Simulation summary

| Formula | Space group | System | lab value | Functional | Remark | Volume per atom [Å^3/atom] |
|---|---|---|---|---|---|---|
| Ni4In3Sn3 | P2/c | 2/2 superlattice | - | PET-OMat-S (machine-learned potential) | - | 18.6 |
| BaCoRhAsP | C222 | 1 + 1 superlattice | - | r²SCAN | - | 19.6 |
| Nb3Si | Pmmn | - | Nb3Si (Pm-3m): volume = 18.79 Å³/atom (diffraction) | PET-MAD-S 1.6 (machine-learned potential) | - | 17.0 |
| ordered Mo0.5W0.5Fe3 | Amm2 | 1/1 superlattice | - | PBEsol | - | 11.9 |
| Hg2SeS | P-4m2 | 1 + 1 superlattice | - | LDA | - | 26.3 |
| TiVN2 | P-3m1 | 3/3 superlattice | - | r²SCAN | - | 9.1 |
| Sc3C | R-3m | - | - | PET-OMat-S (machine-learned potential) | - | 19.8 |
| AgPtCu2 | P2/m | 3/3 superlattice | - | PET-OMat-S (machine-learned potential) | - | 14.4 |
| Hf2Ti2In | Pmmm | 1/1 superlattice | - | PBEsol | - | 19.5 |
| FePtNiCu | I-4m2 | - | - | PBEsol | - | 12.2 |
| YbPdPtPb | P4/mmm | 1/1 superlattice | - | SCAN | - | 19.0 |
| FeIr3 | Pm-3m | - | - | PBEsol | not the ground state; doubtful | 13.1 |